Computed values

Calculations on CaCdCu$_{4}$O$_{6}$ in Pmm2 (using the SrCaCu$_{4}$O$_{6}$ cell parameters) with WC yield an average DOS within approximately ±0.4 eV of the Fermi level of 0.320 states/eV per atom.
Calculations on C$_{18}$H$_{10}$Cl$_{2}$O$_{2}$S$_{2}$ in P-1 with rVV10 yield a formation energy from the elements of -0.20 eV per atom.
Calculations on Na$_{2}$Cd$_{2}$AsP in P-4m2 with DFT-PBEsol yield a volume per atom of 22.2 Å³ per atom.
With mTASK, we obtain for Y$_{4}$Ag$_{3}$In in P4/mmm an average DOS within approximately ±0.2 eV of the Fermi level of 0.571 states/eV per atom.
With M06-SX, we obtain for In$_{3}$GaTeSe$_{2}$S in P2/m (shear strain of +1.5% between the [100] and [010] directions) a calculated minimum vertical band gap of 1.331 eV.
With DFT-PBEsol, we obtain for SnSi6C3Ge4 in Cm (+0.75% uniaxial strain along [100]) an average DOS within approximately ±0.4 eV of the Fermi level of 0.190 states/eV per atom.
With PET-MAD-S 1.6 (machine-learned potential), we obtain for TiIr$_{2}$ in Cmmm a softest optical mode frequency at q = 0 (negative if unstable) of 87.29 cm⁻¹.
Calculations on Mo$_{4}$Ir in I4/m with DFT-r2SCAN yield a formation energy from the elements of 0.06 eV per atom.
Calculations on ZnTe in P6422 (-1.2% biaxial strain in the (11-20) plane) with DFT-r2SCAN yield a m$_{e}$* of 0.09 m_0. In the lab, unstrained ZnTe (F-43m) shows an electron mass of 0.13 m_e.
With rev-vdW-DF2, we obtain for Hf$_{3}$SSe$_{3}$Te$_{2}$ in Cm a ρ of 7.424 g cm⁻³, a nearest-neighbor distance averaged over all atoms of 2.668 Å, an a-axis lattice constant of 14.28 Å, a unit cell dimension b of 3.773 Å, a length of lattice vector c of 9.233 Å and a β (conventional cell) of 107.7 degrees.
With DFT-HSE06, we obtain for monoclinic zinc tungstate (ε_[001] = -1%, uniaxial) a calculated minimum vertical band gap of 4.503 eV, an E$_{strain}$ of 0.744 meV atom⁻¹ and a σ (uniaxial, tension positive) of -2.047 GPa.
With r2SCAN+SOC, we obtain for Sr2Au2Bi in P4/mbm a formation energy from the elements of -0.81 eV per atom.
With rSCAN, we obtain for Ga$_{3}$B$_{3}$As$_{4}$Bi$_{2}$ in P3m1 a calculated energy gap of 0.00 eV.
Calculations on HfZrVS$_{6}$ in P312 with r2SCAN+rVV10 yield an average DOS within approximately ±0.2 eV of the Fermi level of 0.508 states/eV per atom, a spin polarisation of the electronic states near the Fermi level of 98.05 % and a largest local spin magnetic moment μ$_{spin}$ of 1.216 Bohr magnetons.
Calculations on Li$_{2}$GaMnSe$_{4}$ in P2/m with DFT-r2SCAN yield a net spin moment of 0.50 μB/atom.
With DFT-HSE06, we obtain for MgAgAlSe$_{3}$ in Cm (Cm ordered phase, 57% dissimilar pairs) a calculated energy gap of 1.23 eV.